Calculated properties

SCAN predicts that C38-type AlMnGe has a net spin moment of 0.71 μB/atom. Measurements on it find a net moment of 0.567 μB/atom (extrapolated to 0 K, by magnetisation measurements, on a single crystal). WC gives HfTi2VO8 (P2) (+1.6% biaxial strain in the (010) plane, other dimensions held) a net spin moment of 0.08 μB/atom. GGA-PBEsol gives CoSrNO2 (P4/mmm, tetragonal) a net spin moment of 0.07 μB/atom. GGA-PBE gives HfFe2CaO6 (R32, rhombohedral) a net spin moment of 0.59 μB/atom. GGA-PBE predicts that NbFeS4 (Cmmm, orthorhombic) has a net spin moment of 0.00 μB/atom. r²SCAN predicts that RhCoAs (P-62m, hexagonal) (6 GPa) has a net spin moment of 0.43 μB/atom. r²SCAN gives RuTiPb2O6 (Pmm2, orthorhombic) (ε_biax = +1.6% in the (001) plane, all other strains zero) a net spin moment of 0.20 μB/atom. r2SCAN+rVV10 predicts that MnWO4 (P2/c) (+3% biaxial strain in the (100) plane) has a net spin moment of 0.83 μB/atom. r²SCAN gives an ultrathin sheet of Pd5CoI2 a net spin moment of 0.46 μB/atom. WC predicts that D03-ordered AlFe3 has a net spin moment of 1.40 μB/atom. Measurements on AlFe3 (Fm-3m) find a saturation moment per atom of 1.3 μB. PBE+U predicts that MnSeO4 (Cmcm, orthorhombic) (moments aligned ferromagnetically) has a net spin moment of 0.83 μB/atom. GGA-PBE predicts that Co3Fe3S8 (R-3m, rhombohedral) (-1.5% biaxial strain parallel to (0001)) has a net spin moment of 0.24 μB/atom. GGA-PBEsol gives Fe2RuBiO6 (R3, rhombohedral) (5 GPa) (remark: not the ground state) a net spin moment of 0.70 μB/atom. SCAN predicts that Fe2GeO (Cmmm, orthorhombic) has a net spin moment of 1.42 μB/atom. GGA-PBE predicts that Sn2Cu3Co3 (Pmm2, orthorhombic) (uniaxial [100] strain of -1.2%) has a net spin moment of 0.31 μB/atom. GGA-PBE predicts that OsK2Cl5Br (I4mm, tetragonal) (-1.5% biaxial strain parallel to (001)) has a net spin moment of 0.22 μB/atom. WC gives B2 RhFe a net spin moment of 2.09 μB/atom. In experiments on it, the saturation moment per atom is 1.85 μB (CsCl-type, polycrystal, 52.0 at.% Rh; high-temperature ferromagnetic phase, extrapolated to 0 K, magnetization). GGA-PBEsol gives NiPdCoMn (Pmmm, orthorhombic) (+0.5% biaxial strain parallel to (001)) a net spin moment of 1.39 μB/atom. r²SCAN predicts that an ultrathin sheet of CrTiCl6 has a net spin moment of 0.50 μB/atom. PBE+U gives GaNiAg2F7 weberite a net spin moment of 0.00 μB/atom. r²SCAN predicts that MnAuCoNi5 (Pmmm) has a net spin moment of 1.08 μB/atom. PBE+U predicts that GaInCo4O7 (P63/mmc, hexagonal) has a net spin moment of 0.00 μB/atom. GGA-PBEsol predicts that Ni (Im-3m) has a net spin moment of 0.55 μB/atom. Measurements on Ni (bcc, Im-3m) find a saturation moment per atom of 0.52 μB (film, grown on GaAs(100), thickness up to 3.5 nm). AM05 gives VWO4 (Cmmm, orthorhombic) a net spin moment of 0.34 μB/atom. HSE predicts that PtVS4 (P2/m, monoclinic) has a net spin moment of 0.17 μB/atom. GGA-PBE predicts that VFeO4 (Cmcm, orthorhombic) has a net spin moment of 0.83 μB/atom. WC predicts that MnB2 (P6/mmm, hexagonal) (remark: not the ground state) has a net spin moment of 0.61 μB/atom. When it is measured, the saturation moment per atom is 0.19 μB (per Mn atom, corrected for Mn3B4 impurity). DFT-LDA gives HfVSSe3 (P3m1, trigonal) (moments aligned ferromagnetically) a net spin moment of 0.15 μB/atom. GGA-PBEsol gives ilmenite-type MnGeO3 (+2.4% biaxial strain parallel to (0001)) a net spin moment of 0.00 μB/atom. GGA-PBEsol predicts that NiMnF4 (Cmmm, orthorhombic) (-2% biaxial strain parallel to (001)) has a net spin moment of 0.50 μB/atom. GGA-PBE gives Ni7Pd (Pmmm, orthorhombic) (+1.5% biaxial strain parallel to (001)) a net spin moment of 0.60 μB/atom. HSE predicts that CdCl2-type NiCl2 (R-3m) (+1% biaxial strain in the (0001) plane) has a net spin moment of 0.67 μB/atom.